Calculated properties

TiLaRbO4 (No. 129) by HSE06 hybrid DFT -> calculated band gap E_g 4.1 eV
HoCs3O3 (No. 12) by HSE06 hybrid DFT (remark: 4f levels left out) -> calculated band gap E_g 3.6 eV
Zr2OCl (No. 164) by r2SCAN+rVV10 -> volume per atom 17 Å³ per atom
RbSbOF4 (No. 2) by r2SCAN meta-GGA -> calculated band gap E_g 4.5 eV
AlPtCoMn (No. 216) by r2SCAN meta-GGA -> crystallographic density D_x 10.54 g cm⁻³, E_compound − E_competing phases -63 meV/atom, E_coh per atom 5.02 eV per atom, total DOS at the Fermi energy 0.21 per eV per atom
magnesium hexafluorogermanate (MgGeF6) (No. 225) by HSE06 hybrid DFT -> calculated band gap E_g 8.4 eV
CuTiSi (No. 189) by DFT (PBE) -> formation enthalpy -0.5 eV per atom
Ca2NaP (No. 194) by r2SCAN+rVV10 -> formation enthalpy -0.5 eV per atom
lanthanum(III) iodide (LaI3) (No. 148) by r2SCAN+rVV10 -> magnetization M 0.0 Bohr magnetons per atom
Rb9Te10 (No. 10) by r2SCAN+rVV10 (remark: the magnetic order is undecided) -> magnetization M 0.0 Bohr magnetons per atom
ordered Cs0.5K0.5 (No. 225) by DFT (PBE) -> volume per atom 104 Å³ per atom
yttrium dodecaboride (YB12) (No. 225), compare: mixture by DFT (PBE) -> DFT-PBE atomic volume 8.10 Å³ per atom, GGA-PBE formation energy E_form -0.250 eV per atom [expt.: volume 8.11 Å³/atom (diffraction)]